Calculated properties

crystal, space group, system, experimental value, functional, remark, result
orthorhombic InAlNSb, "Pmm2, no. 25", -, -, DFT (PBEsol), -, cell volume per atom 20.7 A^3/atom
SbNbO4, Pna21, -1% biaxial strain in the (001) plane, unstrained SbNbO4 (Pna21): volume = 13.47 Å³/atom (diffraction), DFT (r2SCAN), -, cell volume per atom 13.4 A^3/atom
tetragonal ordered Sc0.5Al0.5N, "P4/mmm, no. 123", -, -, PBEsol0, -, computed band gap 2.42 eV
CsCl-type CoTi, -, -, -, DFT (LDA), -, magnetic moment per atom 0.00 μB/atom
ε-indium sulfide, -, ε_biax = +0.8% in the (0001) plane, "unstrained In2S3 (β, I41/amd): smallest direct gap = 2.03 eV (300 K, optical)", DFT (r2SCAN), -, computed min. direct gap 0.945 eV
rhombohedral Zr3Sn3N8, "R3, no. 146", -, -, DFT (PBE), -, electron effective mass 0.29 mₑ
orthorhombic Co3Ir, "Pmm2, no. 25", ε_biax = +2% in the (001) plane, -, DFT (PBEsol), -, computed band gap 0.00 eV
AuAlO2, R-3m, -, -, DFT (LDA), -, Debye temperature from elastic constants 430.9 K
tetragonal TiCo2Al, "P4/mmm, no. 123", ε_biax = +2% in the (001) plane, -, DFT (PBE), doubtful, strain energy per atom 6.986 meV atom⁻¹
rhombohedral TaNb2WB4, "R3m, no. 160", -, -, PET-OMAD-S (machine-learned potential), -, single-crystal elastic constant C44 182.9 GPa
orthorhombic Na2PtO3, "Fddd, no. 70", -, -, DFT (r2SCAN), -, harmonic average of the effective mass of holes over crystal directions 1.931 mₑ
orthorhombic ScTaGe4, "F222, no. 22", -, -, DFT (PBE), -, cell volume per atom 17.2 A^3/atom